AuCl [I41/amd] was studied in r²SCAN+rVV10, where its frequency-pressure slope of the highest phonon mode equals 8.7 cm-1/GPa, its Grueneisen coefficient of the highest-lying vibrational mode equals 0.60, its lowest mode Grüneisen constant from 50 cm-1 upwards equals -2.3 and its volumetric elastic modulus equals 23 GPa.

Hf6O [R-3] was studied in DFT-r2SCAN, where its frequency-pressure slope of the highest phonon mode equals 5.5 cm-1/GPa, its Grueneisen coefficient of the highest-lying vibrational mode equals 1.73, its lowest mode Grüneisen constant from 50 cm-1 upwards equals 0.6 and its volumetric elastic modulus equals 135 GPa.

Within DFT-r2SCAN, Y6Pt13Al4 [Im-3m] is found to have a frequency-pressure slope of the highest phonon mode of 4.0 cm-1/GPa, a Grueneisen coefficient of the highest-lying vibrational mode of 1.76, a lowest mode Grüneisen constant from 50 cm-1 upwards of 0.8 and a volumetric elastic modulus of 157 GPa.

Within r²SCAN+U, ErMnO3 [Pnma] is found to have a frequency-pressure slope of the highest phonon mode of 4.4 cm-1/GPa, a Grueneisen coefficient of the highest-lying vibrational mode of 1.26, a lowest mode Grüneisen constant from 50 cm-1 upwards of 0.65 and a volumetric elastic modulus of 180 GPa.

Ca2Sb2O7 [Fd-3m] was studied in DFT-r2SCAN, where its frequency-pressure slope of the highest phonon mode equals 7.1 cm-1/GPa, its Grueneisen coefficient of the highest-lying vibrational mode equals 1.43, its lowest mode Grüneisen constant from 50 cm-1 upwards equals 0.3 and its volumetric elastic modulus equals 164 GPa. In experiments on Ca2Sb2O7 (Imma), the bulk modulus is 154.6 GPa (295 K, high-pressure X-ray diffraction to 9.23 GPa).

Within DFT-r2SCAN, ordered Sr0.5Ca0.5SO4 [P-3m1] is found to have a frequency-pressure slope of the highest phonon mode of 4.0 cm-1/GPa, a Grueneisen coefficient of the highest-lying vibrational mode of 0.21, a lowest mode Grüneisen constant from 50 cm-1 upwards of -18.4 and a volumetric elastic modulus of 63 GPa.

Within DFT-r2SCAN, cubic HfO2 is found to have a frequency-pressure slope of the highest phonon mode of 3.2 cm-1/GPa, a Grueneisen coefficient of the highest-lying vibrational mode of 1.47, a lowest mode Grüneisen constant from 50 cm-1 upwards of 1.47 and a volumetric elastic modulus of 271 GPa. As measured, HfO2 (PbCl2 type, Pnma) has a bulk modulus of 340 GPa.

Within DFT-r2SCAN, WAl12 [Im-3] is found to have a frequency-pressure slope of the highest phonon mode of 5.3 cm-1/GPa, a Grueneisen coefficient of the highest-lying vibrational mode of 1.31, a lowest mode Grüneisen constant from 50 cm-1 upwards of -0.2 and a volumetric elastic modulus of 95 GPa.

Y3MnAu5 [R-3] was studied in DFT-r2SCAN, where its frequency-pressure slope of the highest phonon mode equals 3.8 cm-1/GPa, its Grueneisen coefficient of the highest-lying vibrational mode equals 1.97, its lowest mode Grüneisen constant from 50 cm-1 upwards equals 1.1 and its volumetric elastic modulus equals 99 GPa.

In2SnSe [I-42d] was studied in r²SCAN+rVV10, where its frequency-pressure slope of the highest phonon mode equals 5.2 cm-1/GPa, its Grueneisen coefficient of the highest-lying vibrational mode equals 1.12, its lowest mode Grüneisen constant from 50 cm-1 upwards equals -0.6 and its volumetric elastic modulus equals 43 GPa.

Within DFT-r2SCAN, CoGa2Se4 [I-4] is found to have a frequency-pressure slope of the highest phonon mode of 5.4 cm-1/GPa, a Grueneisen coefficient of the highest-lying vibrational mode of 0.94, a lowest mode Grüneisen constant from 50 cm-1 upwards of 0.0 and a volumetric elastic modulus of 44 GPa.

Within DFT-r2SCAN, LaCoSi3 [I4mm] is found to have a frequency-pressure slope of the highest phonon mode of 4.7 cm-1/GPa, a Grueneisen coefficient of the highest-lying vibrational mode of 1.61, a lowest mode Grüneisen constant from 50 cm-1 upwards of 1.42 and a volumetric elastic modulus of 120 GPa.

BaSc2F8 [C2/m] was studied in DFT-r2SCAN, where its frequency-pressure slope of the highest phonon mode equals 4.6 cm-1/GPa, its Grueneisen coefficient of the highest-lying vibrational mode equals 1.02, its lowest mode Grüneisen constant from 50 cm-1 upwards equals 0.76 and its volumetric elastic modulus equals 108 GPa.

YCuIn [P-62m] was studied in DFT-r2SCAN, where its frequency-pressure slope of the highest phonon mode equals 4.7 cm-1/GPa, its Grueneisen coefficient of the highest-lying vibrational mode equals 2.23, its lowest mode Grüneisen constant from 50 cm-1 upwards equals 1.4 and its volumetric elastic modulus equals 83 GPa.

Within r²SCAN+U+rVV10, MnCr2O8 [P-3] is found to have a frequency-pressure slope of the highest phonon mode of 1.1 cm-1/GPa, a Grueneisen coefficient of the highest-lying vibrational mode of 0.03, a lowest mode Grüneisen constant from 50 cm-1 upwards of -0.02 and a volumetric elastic modulus of 30 GPa.

CuIn4AlSe8 [P-42m] was studied in r²SCAN+rVV10, where its frequency-pressure slope of the highest phonon mode equals 6.0 cm-1/GPa, its Grueneisen coefficient of the highest-lying vibrational mode equals 0.62, its lowest mode Grüneisen constant from 50 cm-1 upwards equals -0.8 and its volumetric elastic modulus equals 38 GPa.

Ti6CN2 [P4_2/mnm] was studied in DFT-r2SCAN, where its frequency-pressure slope of the highest phonon mode equals 4.4 cm-1/GPa, its Grueneisen coefficient of the highest-lying vibrational mode equals 1.34, its lowest mode Grüneisen constant from 50 cm-1 upwards equals -1.0 and its volumetric elastic modulus equals 209 GPa.

Within DFT-r2SCAN, ordered CuGa0.5Al0.5Se2 [I-4] is found to have a frequency-pressure slope of the highest phonon mode of 6.4 cm-1/GPa, a Grueneisen coefficient of the highest-lying vibrational mode of 1.30, a lowest mode Grüneisen constant from 50 cm-1 upwards of -0.9 and a volumetric elastic modulus of 71 GPa.

Cs2NaAl3F12 [R-3m] was studied in DFT-r2SCAN, where its frequency-pressure slope of the highest phonon mode equals 5.8 cm-1/GPa, its Grueneisen coefficient of the highest-lying vibrational mode equals 0.44, its lowest mode Grüneisen constant from 50 cm-1 upwards equals -0.8 and its volumetric elastic modulus equals 52 GPa.

Within DFT-r2SCAN, Mn2Fe21B6 [Fm-3m] is found to have a frequency-pressure slope of the highest phonon mode of 4.8 cm-1/GPa, a Grueneisen coefficient of the highest-lying vibrational mode of 1.31, a lowest mode Grüneisen constant from 50 cm-1 upwards of 0.3 and a volumetric elastic modulus of 166 GPa.

stibioclaudetite (SbAsO3) [P21/c] was studied in r²SCAN+rVV10, where its frequency-pressure slope of the highest phonon mode equals 1.5 cm-1/GPa, its Grueneisen coefficient of the highest-lying vibrational mode equals 0.04, its lowest mode Grüneisen constant from 50 cm-1 upwards equals -0.24 and its volumetric elastic modulus equals 24 GPa.

H-type La2Si2O7 was studied in DFT-r2SCAN, where its frequency-pressure slope of the highest phonon mode equals 5.4 cm-1/GPa, its Grueneisen coefficient of the highest-lying vibrational mode equals 0.43 and its volumetric elastic modulus equals 81 GPa.

BaPdGe3 [I4mm] was studied in DFT-r2SCAN, where its frequency-pressure slope of the highest phonon mode equals 3.7 cm-1/GPa, its Grueneisen coefficient of the highest-lying vibrational mode equals 1.35, its lowest mode Grüneisen constant from 50 cm-1 upwards equals 1.1 and its volumetric elastic modulus equals 74 GPa.

CaGa4O7 [C2/c] was studied in DFT-r2SCAN, where its frequency-pressure slope of the highest phonon mode equals 6.0 cm-1/GPa, its Grueneisen coefficient of the highest-lying vibrational mode equals 0.85, its lowest mode Grüneisen constant from 50 cm-1 upwards equals -4.5 and its volumetric elastic modulus equals 113 GPa.